GaIn2N3 (P-3m1) by PBE0@PBE => calculated band gap 1.67 eV
NiMoAl10 (P312), (0001) plane strained biaxially by -1% by rSCAN => density of states within about 0.4 eV of the Fermi level 0.471 states/eV per atom
Cs4GaNbBr12 (R-3m) by optB88-vdW => energy of formation -1.67 eV per atom
TiRu2IrO8 (Cmm2) by PET-OMat-S (machine-learned potential) (remark: without LO-TO splitting) => top optical phonon 706 cm⁻¹
antifluorite Be2Si, (001) plane strained biaxially by +0.5% by DFT (LDA) => density of states within about 0.2 eV of the Fermi level 0.133 states/eV per atom, energy relative to the unstrained cell 0.220 meV/atom, mean in-plane stress, positive in tension 0.508 GPa
tetragonal perovskite BaTiO3, +0.8% axial strain in the [001] direction by DFT-PBE => lattice constant a 3.990 Å, lattice constant c 4.261 Å, density 5.709 g/cm³, mean distance to the nearest neighbour 2.091 Å, shortest distance from Ba to its first shell of neighbours 2.820 Å, longest distance from Ba to its first shell of neighbours 3.020 Å [expt.: unstrained BaTiO3 (P4mm): density = 5.9 g/cm³; unstrained BaTiO3 (tetragonal perovskite (E2_1), P4mm): a = 4, c = 4.03 Å]
Ni10Zn3Si3 (Amm2) by DFT-PBEsol => density of states within about 0.4 eV of the Fermi level 0.507 states/eV per atom
CoAg2Cu (Pmm2), at 9 GPa by DFT (LDA) => volume 13.0 Å³ per atom
ZnCdGa4Se8 (C2), with the lattice vectors of ZnCdAl4Se8 by DFT-r2SCAN => hole mass (harmonic mean over directions) 0.370 m_e
Mg2SnSiN4 (I-4), -1.6% uniaxial strain along [001] by DFT (LDA) => volume 11.9 Å³ per atom
AuLi5Cl6 (R3) by PBE0@PBE => calculated smallest direct gap 4.739 eV
TaNbSb2 (Imm2) by PET-MAD-S 1.6+D3(BJ) (machine-learned potential) => shear modulus (Hill average) 56.07 GPa, Young's modulus (Hill average) 146.0 GPa, Poisson's ratio (Hill average) 0.302, longitudinal speed of sound in a polycrystal 4.390 km/s, transverse speed of sound in a polycrystal 2.340 km/s, elastic Debye temperature 282.2 K
cubic double perovskite Ba2BiSbO6, +2% axial strain in the [111] direction by HSE06@PBE => calculated smallest direct gap 3.956 eV
β-Si3N4 (P63/m), starting from the P63 structure by vdW-DF-C09 => volume 10.6 Å³ per atom [expt.: volume = 10.39 Å³/atom (150 K, diffraction)]
P (Cmce) by PBE+D4 => lowest optical phonon at the zone centre (negative if imaginary) 89.67 cm⁻¹
LiCdGa2 (P2/m) by DFT-PBEsol => energy of formation -0.13 eV per atom
θ-TaN (P-6m2), +1.6% uniaxial strain along [1-100] by DFT-PBEsol => mean transverse strain -0.327 %
SnSi6Ge7 (R3m), +1% axial strain in the [0001] direction by DFT-PBEsol => volume 22.3 Å³ per atom
GeSiCSn (R3m), +3% shear strain between [1-100] and [11-20] by DFT-PBEsol => mean distance to the nearest neighbour 2.088 Å, shortest distance from Si to its first shell of neighbours 1.889 Å, longest distance from Si to its first shell of neighbours 1.889 Å
Ba2BiTaO6 (C2/m) by HSE06@PBE (remark: doubtful: the step to a band edge, which was taken from another method's bands, may not hold here) => calculated smallest direct gap 3.647 eV [expt.: Ba2BiTaO6 (R-3): band gap = 3.2 eV (film, 40 nm, optical absorption)]
InGa2N3 (P3m1) by DFT (LDA) => bulk modulus 176 GPa
wurtzite SiGe (P63mc), +1% uniaxial strain along [1-100] by DFT-PBE => energy relative to the unstrained cell 0.989 meV/atom, uniaxial stress, positive in tension 1.443 GPa
Au2NiIn (Pmmm) by PET-OMat-S (machine-learned potential) => bulk modulus 126 GPa
InGa (C2/m) by revPBE => calculated band gap 0.00 eV